When Ba2BiInS5 in Cmc21 is calculated with BLYP, the a-axis lattice constant is 4.276 Å, the b-axis length is 19.065 Å and the c lattice constant is 13.291 Å. When it is measured, a = 4.253, b = 18.252, c = 12.685 Å (293 K, diffraction, on the paper's own axes).
When monoclinic Hg₂SO₄ in No. 13 is calculated with BLYP, the a-axis lattice constant is 6.350 Å, the b-axis length is 4.846 Å, the c lattice constant is 8.949 Å and the lattice parameter β is 92.61 degrees. In the lab, it shows a = 6.28, b = 4.427, c = 8.367 Å (X-ray diffraction, on the paper's own axes).
When CuSiO₃·H₂O dioptase is calculated with HSE06+D3, the a-axis lattice constant is 14.516 Å and the c lattice constant is 7.712 Å. In experiments on it, a = 14.61, c = 7.8 Å (dioptase (phenacite type)).
When tetragonal BaC2 in I4/mmm is calculated with AM05, the a-axis lattice constant is 4.345 Å and the c lattice constant is 7.197 Å. As measured, it has a = 4.41 Å (tI6).
We ran r2SCAN+rVV10 on orthorhombic Sn₃MgCs₂Se₈ in No. 19 and found that its a-axis lattice constant is 7.930 Å, its b-axis length is 12.675 Å and its c lattice constant is 18.502 Å. When it is measured, a = 7.905, b = 12.766, c = 18.474 Å (293 K, diffraction, on the paper's own axes).
When cubic W₂ZrO₈ in No. 198 is calculated with r2SCAN+rVV10, the a-axis lattice constant is 9.185 Å. Experimentally, it has a = 9.155 Å (302 K, diffraction).
We ran r²SCAN on cubic TaTl₃S₄ in No. 217 and found that its a-axis lattice constant is 7.755 Å. In the lab, it shows a = 7.67 Å (diffraction).
When NaCl-type RbBr is calculated with revPBE, the a-axis lattice constant is 7.216 Å. Measurements on it find a = 6.85 Å (rock-salt, 298 K).
When KZn4(BO3)3 in P2/c is calculated with GGA-PBE, the a-axis lattice constant is 7.035 Å, the b-axis length is 5.048 Å, the c lattice constant is 12.789 Å and the lattice parameter β is 94.12 degrees.
We ran GGA-PBEsol on monoclinic Ti₅Sr₂Ba₃O₁₅ in No. 12 and found that its a-axis lattice constant is 16.705 Å, its b-axis length is 5.573 Å and its c lattice constant is 6.826 Å.
When B11 TiAu in P4/nmm is calculated with rev-vdW-DF2, the a-axis lattice constant is 3.329 Å and the c lattice constant is 6.059 Å. In experiments on TiAu (P4/nmm), a = 3.33 Å (TiCu type (B11), room-temperature phase).
When orthorhombic FeSi₂ is calculated with r²SCAN, the a-axis lattice constant is 9.810 Å, the b-axis length is 7.700 Å and the c lattice constant is 7.751 Å. In experiments on FeSi2 (Cmce), a = 9.877, b = 7.814, c = 7.83 Å (beta, orthorhombic, Cmce setting, powder XRD, on the paper's own axes).
When tetragonal Ru₂CeSi₂ in No. 139 is calculated with r2SCAN+D4, the a-axis lattice constant is 4.190 Å and the c lattice constant is 9.675 Å. In experiments on it, a = 4.19, c = 9.78 Å.
When orthorhombic FeBiBa₂S₅ in No. 62 is calculated with revPBE+D3, the a-axis lattice constant is 11.945 Å, the b-axis length is 8.918 Å and the c lattice constant is 8.510 Å. As measured, FeBiBa2S5 (Pnma) has a = 12.121, b = 8.913, c = 8.837 Å (293 K, diffraction, on the paper's own axes).
When trigonal Bi₂Cs₃I₆Cl₃ in No. 164 is calculated with HSE06+D3, the a-axis lattice constant is 8.154 Å and the c lattice constant is 9.834 Å. Experimentally, it has a = 8.244, c = 10.034 Å (trigonal layered <111> halide perovskite, 300 K, synchrotron powder XRD refinement).
We ran rev-vdW-DF2 on tetragonal Cr₅B₃ in No. 140 and found that its a-axis lattice constant is 5.414 Å and its c lattice constant is 9.910 Å. As measured, it has a = 5.473 Å (tetragonal).